How well do first-principles methods describe Rb4Au7Sn2 (R-3m)?

Volume
- calculated, PET-OMAD-S (machine-learned potential): 29.65 Å³/atom
- calculated, DFT (PBEsol): 29.76 Å³/atom
- calculated, PET-OMat-S (machine-learned potential): 31.83 Å³/atom
- calculated, WC: 30.13 Å³/atom
- calculated, r2SCAN meta-GGA: 30.43 Å³/atom
- calculated, DFT (PBE): 31.73 Å³/atom
- measured: 29.88 Å³/atom (diffraction)

Lattice constant c
- calculated, DFT (PBE): 29.54 Å
- calculated, DFT (PBEsol): 28.94 Å
- calculated, r2SCAN meta-GGA: 29.19 Å
- measured: 29.09 Å (single crystal, single-crystal X-ray diffraction)

Lattice constant a
- calculated, r2SCAN meta-GGA: 6.858 Å
- calculated, DFT (PBE): 6.956 Å
- calculated, DFT (PBEsol): 6.806 Å
- measured: 6.801 Å (single crystal, single-crystal X-ray diffraction)